According to r2SCAN, In5As2P2Sb (P1) (P1 order with 44% unlike pairs) has a V/N of 28.5 Å³ per atom. At the SG4 level, Ag4 O5 Te1 (#87) shows a V/N of 13.4 Å³ per atom. At the SevenNet-l3i5 (machine-learned potential) level, As1 P1 Ru1 (#10) shows a V/N of 15.9 Å³ per atom. At the r²SCAN+D3(BJ) level, S2 Se2 Ta1 Ti1 (#12) shows a V/N of 20.7 Å³ per atom. At the PET-OMat-S (machine-learned potential) level, Cu2 Lu1 Mg1 (#225) shows a V/N of 17.5 Å³ per atom. Measurements on unstrained ZnSe (F-43m) find a volume of 22.55 Å³/atom (diffraction). According to r2SCAN, zinc(II) selenide (ZnSe) (#136) (+1.5% biaxial strain in the (100) plane) has a V/N of 24.0 Å³ per atom. According to LDA, Ag1 Ba1 Bi1 Sr1 (#216) (-1% biaxial strain in the (111) plane) has a V/N of 31.6 Å³ per atom. According to HSE06, Cd1 In1 Li1 Se1 Te2 (#1) (P1 order with 56% unlike pairs) has a V/N of 31.4 Å³ per atom. At the PET-OMAD-S (machine-learned potential) level, orthorhombic ZnSiN2 (Pna21) shows a V/N of 10.3 Å³ per atom. According to PBEsol, Ge1 Hf1 Mg2 O6 (#146) (+2.4% uniaxial strain along [0001]) has a V/N of 10.7 Å³ per atom. In experiments on CaMoO4 (I41/a), the volume is 12.98 Å³/atom (diffraction). According to PBEsol, CaMoO4 (P4/nbm) has a V/N of 12.6 Å³ per atom. At the PET-OMAD-S (machine-learned potential) level, Mg7 S2 Se2 Te3 (#160) shows a V/N of 27.9 Å³ per atom. At the HSE12s level, Ga2 In1 (#139) (remark: doubtful: the k-mesh, or the interpolation on it, may be too coarse) shows a V/N of 21.4 Å³ per atom. According to TM, Fe2 Si2 U1 (#139) (remark: doubtful) has a V/N of 14.1 Å³ per atom. At the HSE06 level, HfSiGe2O8 (C2/m) (C2/m order with 33% unlike pairs) shows a V/N of 9.7 Å³ per atom. According to r2SCAN, Br2 Pb3 Te2 (#12) (-0.75% biaxial strain in the (001) plane) has a V/N of 37.8 Å³ per atom. According to mBEEF, Ac1 Fe1 H6 Li1 (#156) has a V/N of 9.9 Å³ per atom. At the MACE-MPA-0 (machine-learned potential) level, Ge1 O6 Pb1 Se1 (#149) (+1.5% uniaxial strain along [0001]) shows a V/N of 13.5 Å³ per atom. At the r2SCAN level, Bi1 Cr1 F6 (#148) (remark: doubtful: it relaxed to a cell whose proportions differ from the given one's by over 8%) shows a V/N of 14.4 Å³ per atom. According to PET-OMat-S (machine-learned potential), Cu5 O8 (#216) has a V/N of 10.9 Å³ per atom. At the HSE12s level, Bi1 Ga1 Ir2 Nb2 (#122) shows a V/N of 19.2 Å³ per atom. At the PET-MAD-S 1.6 (machine-learned potential) level, Ga1 La1 Se1 Te1 (#6) shows a V/N of 28.0 Å³ per atom. According to PBEsol, Cr1 Fe5 Ga2 (#139) has a V/N of 11.1 Å³ per atom. At the rev-vdW-DF2 level, Sr2N (R-3m) shows a V/N of 28.9 Å³ per atom. According to PET-OMAD-S (machine-learned potential), ordered K2CuAs0.5Sb0.5 (#38) has a V/N of 29.3 Å³ per atom. According to r²SCAN+D3(BJ), Au1 Bi1 Cs2 (#63) has a V/N of 43.0 Å³ per atom. According to PBEsol, ordered Ti2Sn0.5Si0.5C (#187) (+0.5% uniaxial strain along [11-20]) has a V/N of 13.6 Å³ per atom. According to r2SCAN, Co1 La1 Pb2 (#63) has a V/N of 25.3 Å³ per atom. According to r2SCAN, Ta2Mo5 (R-3m) (-1% biaxial strain in the (10-10) plane) has a V/N of 16.1 Å³ per atom. At the EAM (force field) level, Pt3CuNi4 (Pmm2) shows a V/N of 12.2 Å³ per atom. According to PBEsol, Sr2MnNbO6 (Fm-3m) (remark: doubtful) has a V/N of 11.7 Å³ per atom. At the CHGNet 0.3.0 (machine-learned potential) level, MoWN4 (P-6m2) (+1% biaxial strain in the (11-20) plane) shows a V/N of 9.8 Å³ per atom.